Pt3Co2Ir in No. 164, palladium-for-platinum substitution (next to 3 Co, 3 Ir and 6 Pt), 8.33% Pd substitution; PBEsol; density of states within about 0.4 eV of the Fermi level: 1.234 states/eV per atom; spin polarisation near the Fermi level: -33.19 %; net spin moment of the cell: 16.86 μB; largest spin moment on one atom: 1.859 μB
Mn3Fe2Pt3Ni4 in Pm; PBEsol (remark: not the ground state); formation energy: -0.08 eV/atom
CuCaP in No. 194, zinc-for-copper substitution, sublattice concentration 1/8; PBE; substitution energy: 0.65 eV
ZrPtSe3Te in P3m1, neutral Se vacancy (site 2 of 3), 24-atom cell, from the pure elements; PBE+D3(BJ); formation energy: 1.74 eV
1T-PtSSe, two-dimensional structure, 1 layer thick; PBE+D3(BJ) (remark: doubtful); ionization potential: 6.32 eV
GaAs (110), film thickness 16.0 Å; PBE+D3(BJ); electron affinity: 4.01 eV [experimental value: electron affinity 4.07 eV (single crystal, (110) face, photoelectric threshold minus gap)]
ordered Zr0.5Ti0.5N in No. 166, neutral vacant nitrogen site, supercell of 28 atoms; LDA; density of states within about 0.4 eV of the Fermi level: 0.416 states/eV per atom
MoW2S3Se3 in No. 8, two-dimensional structure, number of layers: 2; SevenNet-0+D3(BJ) (machine-learned potential); cleavage energy: 0.53 J/m2
Zn2HgSeTe2 in P3m1, neutral Zn vacancy (next to 3 Se and 1 Te), 24-atom cell; PBEsol; calculated widest gap near the Fermi level: 0.549 eV; calculated gap between filled and empty levels: 0.000 eV
Hf4C3N in Pm-3m; CHGNet 0.3.0 (machine-learned potential); volume: 12.3 Å³/atom
Si (001), H-terminated 4.1 Å slab; HSE06; calculated band gap: 3.02 eV [experimental value: bulk Si (cubic, Fd-3m): band gap 1.11 eV]
PbSnI6 in R3, sheet, 1 layer; HSE06@PBE; electron affinity: 5.15 eV
ordered NbAs0.5P0.5 in No. 1, hafnium-for-niobium substitution (site 2 of 4), sublattice concentration 1/12; PBEsol; substitution energy: -0.19 eV
AlLiS2 in No. 5; GW (G0W0 from PBE); calculated band gap: 4.07 eV
alpha-Co in No. 194; PBEsol; spin polarisation near the Fermi level: -46.92 %; largest spin moment on one atom: 1.580 μB [experimental value: ordered moment 1.71 μB (powder, for Co)]
Co5Fe (11-20) in No. 187, film thickness 7.4 Å; MEAM (force field); surface energy: 2.14 J/m2
vacancy-ordered double perovskite SnCs2I6 (111), film thickness 13.9 Å; PBE0@PBE; calculated band gap: 1.93 eV
ordered W0.75Mo0.25Ge0.25Si1.75 in No. 38; PBEsol; density of states within about 0.4 eV of the Fermi level: 0.156 states/eV per atom
TiMoAl4 in P2/m; EAM (force field) (remark: doubtful: it relaxed to a cell whose proportions differ from the given one's by over 8%; without LO-TO splitting); highest zone-center phonon: 276 cm-1
BiCa6SiN2 in No. 225; r²SCAN; lattice constant a: 9.665 Å
Cs3BiAs2F18 in P-3; LDA; volume: 15.7 Å³/atom
Sc4YN5 (110) in No. 139, film thickness 6.9 Å; PET-OMAD-S (machine-learned potential); surface energy: 1.21 J/m2
Hf2Zr2Te5Se3, sheet; PBE; calculated band gap: 0.00 eV
Zr2HfN3 in No. 71; PBE; density of states within about 0.4 eV of the Fermi level: 0.324 states/eV per atom
Sn2SiGe3 (11-20) in No. 156, H-terminated 6.3 Å slab; PBE+D3; ionization potential: 4.39 eV
MoW2Si3Ge3 in No. 5; LAK (remark: doubtful: it includes the strain energy of another functional's geometry); energy of mixing from W2MoSi6 and W2MoGe6 in the C222 structure: 33.92 meV/atom
ordered GaAs0.25Sb0.75 in No. 160, silicon-for-gallium substitution (site 3 of 4), 25% Si substitution; PBE; density of states within about 0.4 eV of the Fermi level: 0.251 states/eV per atom
Cd5SeTe4 in R3m, Sb substituting for Te (site 1 of 4), 25% Sb; r²SCAN; calculated gap between filled and empty levels: 0.000 eV
Cd2HgS2Se in P3m1; PET-OMat-S (machine-learned potential); volume: 27.6 Å³/atom
ordered W0.5Mo0.5Al5 in No. 149, neutral molybdenum-on-aluminum antisite (site 2 of 5), supercell of 36 atoms; PBE; density of states within about 0.4 eV of the Fermi level: 0.306 states/eV per atom
SrPd2As2 in I4/mmm, neutral Pd vacancy, 25-atom cell; PBE; density of states within about 0.4 eV of the Fermi level: 0.469 states/eV per atom
ordered Ge0.5Si2.5N4 in No. 82, cerium-for-silicon substitution (site 1 of 2), sublattice concentration 1/10; PBEsol; lattice constant a: 6.616 Å; lattice constant c: 6.699 Å; mean distance from the doped site to its 4 nearest neighbours: 2.195 Å; change in volume per atom: 6.003 %